formula	symmetry	system	experiment	theory	remark	result
trigonal HfV5C3N3	P3m1, no. 156	-	-	DFT-LDA	-	mean density of states in a window of roughly ±0.4 eV centred on E_F 0.537 states/eV per atom
Ag2InGaTeSe3	P1	-	-	MACE-MPA-0 (machine-learned potential)	-	formation energy per atom -0.42 eV atom⁻¹
trigonal Ba3OTe2	P-3m1, no. 164	-	-	DFT (PBEsol)	-	calculated band gap 1.08 eV
ScRh2Ag	P4/mmm	-	-	PBEsol+SOC	-	mean density of states in a window of roughly ±0.2 eV centred on E_F 1.251 states/eV per atom
monoclinic MgCdHgMnO4	Cm, no. 8	-	-	PET-OMat-S (machine-learned potential)	not the ground state	lowest optical phonon frequency at Γ (imaginary shown as negative) 37.09 cm^-1
beta-NaS	P63/mmc	-	formation enthalpy = -398 kJ/mol for Na2S2 (powder, 298.15 K, experimental value quoted from the National Bureau of Standards tables)	HSE06 hybrid DFT	-	formation energy per atom -0.93 eV atom⁻¹
trigonal Ag2InAlO4 (silver indium aluminum oxide)	P-3m1, no. 164	-	-	LAK	doubtful: it includes the strain energy of another functional's geometry	formation energy per atom -1.72 eV atom⁻¹
monoclinic CdTlGaSe2Te2	C2, no. 5	-	-	OFR2	-	calculated band gap 0.63 eV
rhombohedral FrFeF6 (francium iron fluoride)	R-3, no. 148	-	-	r2SCAN meta-GGA	-	V/N 17.4 Å³/atom
Ga4AlBN6	R3	at 4 GPa	-	r2SCAN meta-GGA	without LO-TO splitting	highest-frequency Γ mode without LO–TO splitting 818 cm^-1
trigonal MgYNi2Si2 (magnesium yttrium nickel silicide)	P-3m1, no. 164	-	-	DFT (PBEsol)	-	bulk modulus B 121 GPa
trigonal CaMgPd2Ge2 (calcium magnesium palladium germanide)	P-3m1, no. 164	-	-	PET-OMAD-S (machine-learned potential)	without LO-TO splitting	highest-frequency Γ mode without LO–TO splitting 271 cm^-1
hexagonal ScCo3B2 (scandium cobalt boride)	P6/mmm, no. 191	[11-20] axis strained uniaxially by +1%	unstrained ScCo3B2 (P6/mmm): volume = 10.27 Å³/atom (diffraction)	TM	-	V/N 10.0 Å³/atom
tetragonal ZnHfN2 (zinc hafnium nitride)	I-42d, no. 122	-	-	DFT (PBEsol)	-	low-frequency dielectric constant 11.7
MgHfO3	R3c	-	-	r2SCAN meta-GGA	without LO-TO splitting	highest-frequency Γ mode without LO–TO splitting 762 cm^-1
rhombohedral Au3C (gold carbide)	R-3m, no. 166	-	-	MS-B86bl	-	V/N 19.0 Å³/atom